## Pb<sub>5</sub>SrTe<sub>6</sub> (C2/m, no. 12), +3% (010) biaxial strain
DD-RSH-CAM results
computed minimum direct energy gap: 1.403 eV

## Mg<sub>2</sub>Ba<sub>4</sub>Sb<sub>3</sub>As (Cm, no. 8)
HSE12s+SOC results
computed minimum direct energy gap: 1.156 eV

## NaGeCl<sub>3</sub> (R3c, no. 161), +2.25% biaxial strain in (0001), no Poisson relaxation
vdW-DF2 results
computed minimum direct energy gap: 3.127 eV

## WO<sub>3</sub> (Pbcm, no. 57)
HISS+SOC results
computed minimum direct energy gap: 3.246 eV
experimental value: WO3 (P21/c): smallest direct gap = 3.5 eV (direct optical gap, photoelectrochemical)

## Cd2Zn5O7 (R3m)
DFT (r2SCAN) results
computed minimum direct energy gap: 0.311 eV

## zinc-blende BeSe (F-43m, no. 216), +0.5% (001) biaxial strain
DFT-LDA results
computed minimum direct energy gap: 4.356 eV
experimental value: unstrained BeSe (zincblende, F-43m): smallest direct gap = 5.5 eV (direct gap at zone centre)

## hexagonal diamond Si (P6<sub>3</sub>/mmc, no. 194), -1% (11-20) biaxial strain
GW (G₀W₀@r²SCAN) results
computed minimum direct energy gap: 1.671 eV
experimental value: unstrained Si (diamond, Fd-3m): smallest direct gap = 3.4 eV (approximate)

## BaSbO<sub>3</sub> (R3, no. 146), lattice parameters set to BaBiO<sub>3</sub> values
r²SCAN+D4 results
computed minimum direct energy gap: 2.713 eV
experimental value: unstrained BaSbO3 (breathing-distorted cubic perovskite, Fm-3m): smallest direct gap = 2.54 eV (powder, 300 K, diffuse reflectance spectroscopy)

## Al<sub>3</sub>InAs<sub>2</sub>Sb<sub>2</sub> (R3m, no. 160), -3% (0001) biaxial strain
hybrid DFT (HSE06) results
computed minimum direct energy gap: 1.153 eV
energy relative to the unstrained structure: 21.39 meV/atom
average in-plane stress (σ<sub>xx</sub> + σ<sub>yy</sub>)/2 (tensile > 0): -4.322 GPa

## SrBaS<sub>2</sub>O<sub>6</sub> (R-3, no. 148)
rMS-RPBEl results
computed minimum direct energy gap: 5.188 eV

## GePtS2Se2 (Imm2), on the lattice of SnPtS2Se2
evGW@r²SCAN results
computed minimum direct energy gap: 1.258 eV

## Sn<sub>3</sub>GeSe<sub>4</sub> (Pm, no. 6)
SCAN+rVV10 results
computed minimum direct energy gap: 1.170 eV

## Cd<sub>3</sub>MgSeTe<sub>3</sub> (Pmm2, no. 25)
GW (G₀W₀@r²SCAN) results
computed minimum direct energy gap: 1.909 eV

## Ga<sub>2</sub>In<sub>2</sub>STe<sub>3</sub> (P3m1, no. 156), -3% (0001) biaxial strain
HSE06+D3(BJ) results
computed minimum direct energy gap: 1.437 eV
energy relative to the unstrained structure: 16.68 meV/atom
average in-plane stress (σ<sub>xx</sub> + σ<sub>yy</sub>)/2 (tensile > 0): -3.137 GPa

## Zn<sub>4</sub>HgSSe<sub>4</sub> (R3m, no. 160)
hybrid DFT (HSE06) results
computed minimum direct energy gap: 1.191 eV

## SC16 GaAs
M06-SX results
computed minimum direct energy gap: 0.173 eV
experimental value: GaAs (zincblende, F-43m): band gap = 1.43 eV